{"compound": "alpha-sodium tetraborate", "space_group": "P-1", "expt.": "formation enthalpy = -3284.9 kJ/mol (triclinic, 298 K)", "method": "MS2", "E_form [eV/atom]": -2.40}
{"compound": "orthorhombic Cr7C3 (heptachromium tricarbide)", "space_group": "Pnma", "method": "revTPSS", "magnetic moment per atom [Bohr magnetons per atom]": 0.00}
{"compound": "calcite calcium carbonate", "space_group": "R-3c", "expt.": "volume = 12.24 Å³/atom (diffraction)", "method": "HSE06+D3", "cell volume per atom [A^3/atom]": 12.1}
{"compound": "La3Ni", "space_group": "Pnma", "expt.": "formation enthalpy = -52.1 kJ/mol, or -0.135 eV/atom", "method": "vdW-DF2", "E_form [eV/atom]": -0.27}